PBr<sub>4</sub>Cl<sub>5</sub> (P1) / r2SCAN+D4 / V/N 33 A^3/atom
IrAuF<sub>8</sub> (C2) / DFT-r2SCAN / V/N 15 A^3/atom
GaOSe (P2<sub>1</sub>) / r2SCAN+rVV10 / crystallographic density D<sub>x</sub> 4.39 g/cm^3 / E<sub>hull</sub> (compound itself excluded from the hull) 121 meV atom⁻¹ / atomization energy per atom 4.13 eV atom⁻¹
NaHF<sub>2</sub> (R-3m) / DFT-HSE06 / calculated minimum direct band gap 9.08 eV / crystallographic density D<sub>x</sub> 2.14 g/cm^3 / E<sub>hull</sub> (compound itself excluded from the hull) -34 meV atom⁻¹ [observed: density 2.14 g/cm³]
Os<sub>3</sub>ThNdSi<sub>3</sub> (P4/nmm), plane: (0 0 1), along: 1 0 0 / DFT-r2SCAN / theoretical shear strength of the (001) planes in the a direction 4.5 GPa
MnP-type RhAs / r2SCAN+rVV10 / V/N 15 A^3/atom [observed: volume 15.09 Å³/atom (diffraction)]
antipovite (Cu<sub>5</sub>O<sub>10</sub>P<sub>2</sub>) / DFT-r2SCAN / crystallographic density D<sub>x</sub> 4.63 g/cm^3 / E<sub>hull</sub> (compound itself excluded from the hull) 2 meV atom⁻¹ / atomization energy per atom 4.66 eV atom⁻¹
bilayer nickelate Ni<sub>2</sub>La<sub>3</sub>O<sub>6</sub> / r2SCAN+U (remark: the magnetic order is undecided) / abs(P(E<sub>F</sub>)) 100 %